Computed values

We ran r²SCAN+D4 on ThTeF2 in Pmc21, #26 and found that its atomic volume is 23.1 A^3/atom. We ran r²SCAN on CsPt2P2 in C2/m and found that its atomic volume is 24.7 A^3/atom. When TiNbPt8 in P-3m1, #164 is calculated with r²SCAN, the atomic volume is 15.4 A^3/atom. We ran r²SCAN on CoPt4CuAl2 in P4/mmm, #123 and found that its atomic volume is 13.8 A^3/atom. When HgBe15S16 in I-43m, #217 is calculated with r²SCAN, the atomic volume is 15.1 A^3/atom. We ran r²SCAN on MgCo2SiC in Cmcm, #63 and found that its atomic volume is 11.8 A^3/atom. We ran r²SCAN on cubic lithium cesium molybdate and found that its atomic volume is 21.3 A^3/atom. We ran r²SCAN on Pd4InGaAl2 in P21, #4 and found that its atomic volume is 15.4 A^3/atom. When HfOSe in P4/nmm, #129 is calculated with r²SCAN+rVV10, the atomic volume is 14.6 A^3/atom. Experimentally, SrGaO(BO3) (Pccn) has a volume of 14.18 Å³/atom (diffraction). We ran r²SCAN on SrGaO(BO3) in Pccn, #56 and found that its atomic volume is 14.2 A^3/atom. When Ga15AlO16(OH)16 in P2, #3 is calculated with r²SCAN, the atomic volume is 7.7 A^3/atom. We ran r²SCAN on Pr2ScPt2 in R-3, #148 and found that its atomic volume is 24.8 A^3/atom. When MgSc2S4 (Fd-3m) is measured, the volume is 21.43 Å³/atom (diffraction). When MgSc2S4 in Fd-3m is calculated with r²SCAN, the atomic volume is 21.6 A^3/atom. We ran r²SCAN on Mo3Ge4Si2 in P4/nmm, #129 and found that its atomic volume is 15.3 A^3/atom. Experiment gives LiSi2BO6 (P21) a volume of 11.12 Å³/atom (diffraction). When LiSi2BO6 in C2 is calculated with r²SCAN, the atomic volume is 10.6 A^3/atom. When UO3 (Pm-3m) is measured, the volume is 17.82 Å³/atom (diffraction). When delta-uranyl oxide is calculated with r²SCAN+rVV10, the atomic volume is 17.6 A^3/atom.